DFT results

Compound	Space group	System	Functional	ΔG_pbx (pH 7, 0.4 V) [eV per atom]	Dissolved plus gaseous atom fraction on an O- and H-free basis (pH = 7, E = 0.4 V) [%]	Volume of O-bearing solid corrosion products normalized to the volume of material consumed (pH 7, 0.4 V)
Na2PtH6	Fm-3m	pH: 7	a Pourbaix diagram (r2SCAN, with tabulated energies of ions and oxides)	0.75	67	0.0